crystal, space group, case, functional, result, measured
rock-salt ScN, "Fm-3m, No. 225", "O substituting for N, 3.7% O", PBE, a 4.507 Å; ⟨d⟩ from the doped site to its 6 NNs 2.295 Å; volume change per atom -0.215 %, -
MgGeN2, R3m, "(11-20) surface, 8.0 Å film", HSE06@PBE, calculated lowest direct bandgap 1.881 eV, "MgGeN2 (Pna21): band gap 4.28 eV (film, optical transmittance)"